Simulation summary

Q: What does DFT (PBEsol) give for AgNO3 [Pnma]?
A: The heat of formation is -0.33 eV atom⁻¹.
Experimentally, AgNO3 (Pbca) has a formation enthalpy of -124.4 kJ/mol (298 K).

Task: estimate the r2SCAN meta-GGA result for RbSi3As3 [Pmn21].
Answer: net magnetic moment μ 0.00 μB per atom

Task: estimate the r2SCANh result for Li5Cu3S4 [P-43m].
Answer: net magnetic moment μ 0.00 μB per atom

Task: estimate the r2SCAN meta-GGA result for LaPtGe₃ [I4mm].
Answer: crystal density 9.02 g/cm3, ΔE vs. competing phases 11 meV per atom, E_coh 5.05 eV atom⁻¹ and total density of states (TDOS) at EF 0.25 per eV per atom

Q: What does rev-vdW-DF2 give for Ta₂TeSe₃ [R3m]?
A: The volume per atom is 23.0 Å^3/atom.

Task: estimate the HSE06 hybrid DFT result for AgReO₄ [I4₁/a].
Answer: calculated lowest direct bandgap 3.74 eV

Task: estimate the r2SCAN meta-GGA result for Li2BiO3 [C2].
Answer: volume per atom 11.3 Å^3/atom

Task: estimate the r2SCAN+rVV10 result for Mn2F5 [C2/c].
Answer: max. atomic moment 3.95 μB, magnetization 0.00 T and ferromagnetic stabilization energy relative to the lowest competing magnetic order -8 meV per magnetic atom

Q: What does G₀W₀@r2SCAN, before the exciton give for LiPO3 [Cc]?
A: The calculated fundamental gap from G0W0 without electron–hole interaction is 9.81 eV.

Q: What does HSE06 hybrid DFT give for K₂ZnSiS₄ [I-4]?
A: The heat of formation is -1.12 eV atom⁻¹.

Task: estimate the HSE06+D3 result for CuHgSCl [Pmma].
Answer: calculated lowest direct bandgap 2.30 eV, crystal density 6.27 g/cm3 and ΔE vs. competing phases 6 meV per atom
When CuHgSCl (orthorhombic) is measured, the density is 6.16 g/cm³ (295 K, from X-ray cell).

Task: estimate the DFT (PBE) result for WC-type NbN.
Answer: volume per atom 10.9 Å^3/atom
Experimentally, it has a volume of 10.44 Å³/atom (diffraction).

Q: What does DFT (PBE) give for Cs₂Ag₂ZrTe₄ [P4₂/mcm]?
A: The crystal density is 5.20 g/cm3, the ΔE vs. competing phases is -56 meV per atom and the E_coh is 3.30 eV atom⁻¹.

Task: estimate the r2SCAN meta-GGA result for NaLaSi₂O₆ [C2/c].
Answer: crystal density 4.09 g/cm3 and E_coh 6.23 eV atom⁻¹

Task: estimate the r2SCAN+rVV10 result for BaAu₂S₂ [I4₁/amd].
Answer: crystal density 7.52 g/cm3, ΔE vs. competing phases -38 meV per atom and E_coh 4.27 eV atom⁻¹

Task: estimate the r2SCAN meta-GGA result for Hf₃Al₄C₆ [R-3m].
Answer: crystal density 7.68 g/cm3, ΔE vs. competing phases 19 meV per atom, E_coh 6.70 eV atom⁻¹ and total density of states (TDOS) at EF 0.14 per eV per atom

Q: What does DFT (PBE) give for USbO₅ [Pmma]?
A: The volume per atom is 14.4 Å^3/atom.

Task: estimate the r2SCAN+U+rVV10 result for Cs₂NbVBr₆ [P-3m1].
Answer: crystal density 4.72 g/cm3 and ΔE vs. competing phases 45 meV per atom

Task: estimate the DFT (PBE) result for ScNiGa [Pnma].
Answer: modulus of rigidity 31.4 GPa and modulus of elasticity in tension 86 GPa

Q: What does r2SCAN+rVV10 give for VF2 [P-31m]?
A: The crystal density is 4.15 g/cm3, the ΔE vs. competing phases is 11 meV per atom and the E_coh is 5.28 eV atom⁻¹.
Experimentally, VF2 (tetragonal, P42/mnm) has a density of 3960 kg/m³.

Task: estimate the r2SCAN meta-GGA result for CuAu-type NbIr.
Answer: crystal density 14.95 g/cm3, ΔE vs. competing phases -1 meV per atom, E_coh 7.37 eV atom⁻¹ and total density of states (TDOS) at EF 0.75 per eV per atom
Experimentally, NbIr (P4/mmm) has a density of 15.2 g/cm³ (L1_0).

Q: What does DFT (PBE) give for Ti₂VC₃ [I4/mmm]?
A: The heat of formation is -0.69 eV atom⁻¹.

Task: estimate the HSE06 hybrid DFT result for NaLuTe2 [R-3m].
Answer: calculated lowest direct bandgap 3.23 eV

Task: estimate the r2SCAN+U result for FeTi2MoO7 [P-1].
Answer: volume per atom 10.9 Å^3/atom